First-principles data

With GW (G0W0 from HSE06), we obtain for ZnH12TeO9 (R3) a computed energy gap of 7.0 eV.

Calculations on U2RuGa8 (P4/mmm) with PET-OMat-S (machine-learned potential) (remark: not the ground state) yield a volume of 19 Å^3/atom. In experiments on it, the volume is 18.53 Å³/atom (diffraction).

Calculations on CdGaSiN3 (Cc) with GGA-PBEsol yield a harmonic average of the effective mass of holes over crystal directions of 1.017 m_0 and a median energy of optical transitions of 7.368 eV.

Calculations on HfIrAg (Cmcm) with HSE yield a volume of 18 Å^3/atom.

With GGA-PBEsol, we obtain for Ta6ZrRu (I4/mmm) a volume of 17 Å^3/atom.

With revTPSS, we obtain for Zr2SiC (P63/mmc) (+1% biaxial strain in the (0001) plane) an average DOS within approximately ±0.2 eV of the Fermi level of 0.377 states/eV per atom.

With HSE, we obtain for PuIn3 (Pm-3m) (remark: not the ground state; doubtful) an average DOS within approximately ±0.2 eV of the Fermi level of 1.390 states/eV per atom, a spin polarisation of the electronic states near the Fermi level of 66.13 % and a largest local spin magnetic moment μ_spin of 5.211 μB.

Calculations on Y12TlSn3 (P4/mmm) with GGA-PBEsol yield an average DOS within approximately ±0.4 eV of the Fermi level of 1.228 states/eV per atom.

Calculations on HfTi3Si2C6 (P3m1) (+0.8% uniaxial strain along [11-20]) with GGA-PBEsol yield a lattice parameter a of 3.276 Å, a cell length c of 16.09 Å, a D_calc of 4.975 g/cm^3, an average nearest-neighbor distance ⟨dNN⟩ of 1.968 Å, a min. Si–1NN distance of 1.859 Å and a longest Si bond length in the first coordination shell of 1.975 Å.

With PET-OMat-S (machine-learned potential), we obtain for Mn2Fe3AlS8 (R-3m) a volume of 17 Å^3/atom.

Calculations on LuMoFe (Imma) with r²SCAN yield an average DOS within approximately ±0.2 eV of the Fermi level of 0.837 states/eV per atom, a spin polarisation of the electronic states near the Fermi level of 9.84 % and a largest local spin magnetic moment μ_spin of 1.971 μB.

Calculations on Sc2Ni2Zn (Immm) (at 6 GPa) with r²SCAN yield a volume of 15 Å^3/atom.

With r²SCAN, we obtain for L12 TiPd3 (-2% biaxial strain in the (111) plane) a lattice parameter a of 3.864 Å, a D_calc of 10.57 g/cm^3, an average nearest-neighbor distance ⟨dNN⟩ of 2.701 Å, a min. Ti–1NN distance of 2.701 Å, a longest Ti bond length in the first coordination shell of 2.764 Å and a strain component in the direction normal to (111) of 1.381 %. When unstrained TiPd3 (Pm-3m) is measured, a = 3.82 Å (diffraction).

With r²SCAN, we obtain for KMnVF6 (P312) (-2% biaxial strain in the (0001) plane) a magnetic moment of 0.8 μB/atom.

With MS0, we obtain for Ti3Nb2C4 (C2/m) (remark: doubtful: it includes the strain energy of another functional's geometry) an E_f of -0.8 eV/atom.

With GGA-PBEsol, we obtain for Hf6Zn4CdSi (Cmmm) a min. optical phonon freq. at Γ (imag. as negative) of 81.30 1/cm.

Calculations on ScNi3Ga2 (P63/mmc) with PET-OMat-S (machine-learned potential) yield a bulk modulus B0 of 133 GPa.

With HSE, we obtain for TiNi5 (Cmmm) (+1.5% biaxial strain in the (001) plane) a computed energy gap of 0.0 eV.

With r²SCAN, we obtain for Zn4Cd6SeSTe8 (P1) (+1% biaxial strain in the (001) plane) an electron effective mass of 0.10 m_0.

With PET-OMAD-S (machine-learned potential), we obtain for LaGe4C4 (P-6m2) a volume of 20 Å^3/atom.

Calculations on NaAlSiO4 (C2) with GGA-PBEsol yield an electron effective mass of 0.48 m_0.

Calculations on Ca2ZnIn2 (C2/m) with GGA-PBEsol yield a volume of 26 Å^3/atom.

With SevenNet-l3i5 (machine-learned potential), we obtain for BaV2HfO6 (P4/mmm) a volume of 12 Å^3/atom.

Calculations on CoMn7B4 (Amm2) with GGA-PBEsol (remark: doubtful) yield an E_f of -0.5 eV/atom.